How well do first-principles methods describe MgIn2Se4 (R-3m)?

Lattice constant c: calculated: rev-vdW-DF2 39.86 Å; r2SCAN+D3(BJ) 39.81 Å; HSE06+D3 40.19 Å; PBE+D3(BJ) 39.58 Å | lab: 39.7 Å
Lattice constant a: calculated: r2SCAN+D3(BJ) 4.065 Å; HSE06+D3 4.067 Å; PBE+D3(BJ) 4.07 Å; rev-vdW-DF2 4.098 Å | lab: 4.03 Å